formula & symmetry & system & functional & remark & result & observed \\
\hline
MgNbOsIr & F-43m & (331) surface & r²SCAN & - & specific surface energy 2.87 J m-2 & - \\
AlRu$_2$Si & Fm-3m, no. 225 & (210) facet & r²SCAN & - & E$_{vac}$ − E$_F$ 4.33 eV & - \\
Na$_3$GeTe$_3$ & P2$_1$/c, no. 14 & - & r²SCAN+rVV10 & - & crystallographic density D$_x$ 4.00 g/cm³; decomposition energy ΔE$_d$ (compound minus competing phases) 11 meV/atom; crystal binding energy relative to isolated atoms 2.92 eV per atom & Na3GeTe3 (monoclinic): density = 3.91 g/cm³ (X-ray density) \\
GeAs & R-3, no. 148 & indium on the germanium site & the study of a defect (r²SCAN, against HSE06's band edges) & - & ΔH$_f$ of the defect at E$_F$ = E$_{VBM}$ + E$_g$/2 in its most favorable growth limit 0.83 eV & - \\
Zn2SiO4 & R-3 & - & r²SCAN+rVV10 & - & heat of formation -2.29 eV per atom & formation enthalpy = -1636.7 kJ/mol, or -2.4233 eV/atom (298 K) \\
NbCuK$_2$Se$_4$ & Fddd, no. 70 & (001) facet & r²SCAN+rVV10 & - & specific surface energy 0.17 J m-2 & - \\
Nb$_8$KO$_{14}$ & P2/m, no. 10 & - & r²SCAN & - & computed bandgap energy 0.00 eV & - \\
Cd$_2$Na$_3$SbO$_6$ & C2/c, no. 15 & hydrogen interstitial & the study of a defect in DD-RSH-CAM (with r²SCAN's lattice and size correction) & - & DD-RSH-CAM formation energy of H_i⁺ at the VBM referenced to H$_2$ gas -2.86 eV & - \\
AlTe & R-3m & - & HSE06+D3 & - & heat of formation -0.39 eV per atom & - \\
TaCuCs$_2$Se$_4$ & P2/c, no. 13 & - & r²SCAN+rVV10 & - & elongation of the crystal's equilibrium form 2.14; degree of flatness of the equilibrium particle shape 1.32; Wulff area fraction of the main facet family 42 %; surface energy weighted by Wulff facet area fractions 0.27 J m-2; 5 nm particle formation energy -1.077 eV per atom; sphericity Ψ of the equilibrium particle shape 0.82 & - \\
Cu2Ni3O2(TeO3)2 & R-3m & - & r²SCAN+U & - & bulk modulus B 92 GPa & - \\
ordered Lu$_6$Zr$_5$Ge$_{0.5}$Si$_{0.5}$O$_{21}$ & Cm, no. 8 & - & r²SCAN & - & shear modulus of elasticity 26 GPa; E 73 GPa & - \\
half-Heusler RuZrTe & - & (110) facet & r²SCAN & on (110), next to Ru and Zr & r2SCAN H$_2$* dissociation barrier 0.13 eV; r2SCAN saddle-point energy for H$_2$ dissociation -0.18 eV; DFT-r2SCAN energy of side-by-side H$_2$ dissociation products -1.24 eV & - \\
MoNa$_8$K$_7$C$_{16}$ & Pm, no. 6 & - & HSE & - & computed bandgap energy 1.54 eV & - \\
InGaAl2Te6 & P1 & - & DD-RSH-CAM with spin-orbit coupling & - & computed bandgap energy 1.46 eV & - \\
Bi$_3$Cd$_2$Sr$_2$ & C2/m, no. 12 & - & r²SCAN+rVV10 & - & crystallographic density D$_x$ 7.47 g/cm³; decomposition energy ΔE$_d$ (compound minus competing phases) 2 meV/atom; crystal binding energy relative to isolated atoms 2.68 eV per atom; density of states at the Fermi level 0.01 per eV per atom & - \\
HfGeO$_4$ & P1, no. 1 & - & r²SCAN & - & bulk modulus B 225 GPa & HfGeO4 (I41/a): bulk modulus = 242 GPa (high-pressure angle-dispersive powder X-ray diffraction) \\
Na2Ni2Mo3O12 & Pna21 & - & r²SCAN+U & - & decomposition energy ΔE$_d$ (compound minus competing phases) -10 meV/atom & - \\
Ag$_4$Ti$_4$C$_3$ & R-3m, no. 166 & - & r²SCAN & - & heat of formation -0.57 eV per atom & - \\
Ta$_3$Hf$_2$Si$_4$ & Pnma, no. 62 & - & r²SCAN & - & shear modulus of elasticity 116 GPa; E 290 GPa & - \\
BaSb$_2$Te$_4$ & P6$_3$mc, no. 186 & - & r²SCAN+rVV10 & - & V/N 36.0 Å³/atom & - \\
stannite CdCu$_2$SiTe$_4$ & - & hydrogen interstitial & the study of a defect in HSE06 (with r²SCAN+rVV10's lattice and size correction) & - & donor level below the CBM (HSE06) 0.88 eV; acceptor transition level of the defect above the valence band maximum (HSE06) 0.49 eV; deepest defect level from the nearest band edge (HSE06) 0.49 eV; formation energy of interstitial H⁺ at the valence band maximum (HSE06, relative to H$_2$ gas) 1.43 eV & - \\
Be$_4$Ni$_5$Si$_2$ & Immm, no. 71 & - & DFT-LDA & - & bulk modulus B 200 GPa & - \\
Nb$_2$MgO$_4$ & Pbcn, no. 60 & - & GGA-PBEsol & - & net magnetization 0.00 μB/atom & - \\